Calculations on InGa₂AlO₆ [No. 8] with SevenNet-l3i5 (machine-learned potential) yield an E_f of -2.04 eV per atom.
Calculations on Ti₅Nb₂N₇ [No. 12] (ordered, space group C2/m, 48% unlike pairs) with LDA yield a density of states within about 0.4 eV of the Fermi energy of 0.409 states/eV per atom.
With HSE06@PBE, we obtain for a two-dimensional crystal of tungsten(IV) oxide (WO₂) an EA of 4.47 eV.
Calculations on alpha-SnS [Pnma] (+2.4% biaxial strain in the (100) plane, other dimensions held) with rVV10 yield an average nearest-neighbor distance of 2.684 Å, a shortest Sn–neighbor distance in the first coordination shell of 2.684 Å and a first-shell Sn bond distance (max.) of 2.728 Å.
With HSE06@PBE, we obtain for Cs₂Pb₂Br₃I₃ [No. 47] (at 0.5 gigapascals) a calculated band gap of 1.53 eV. In experiments on Cs2Pb2Br3I3 (alloy, Pnma), the band gap is 2.17 eV (film, 295 K, optical absorption).
Calculations on WMoS₄ [No. 164] with HSE06@PBE yield a calculated smallest direct gap of 2.068 eV. Measurements on WMoS4 (alloy, P63/mmc) find a smallest direct gap of 1.92 eV (80 K, reflectance).
With LDA, we obtain for Mn₃AuZn₄ [No. 65] a density of states within about 0.2 eV of the Fermi energy of 0.684 states/eV per atom, a degree of spin polarisation around E_F of -41.80 % and a maximum atom-resolved spin moment of 2.731 μB.
Calculations on spinel cadmium aluminum oxide (uniaxial strain ∥ [001]: -1.6%) with MACE-MPA-0 (machine-learned potential) yield a strain energy E_s of 0.727 meV atom⁻¹ and a uniaxial stress σ (positive in tension) of -1.326 GPa.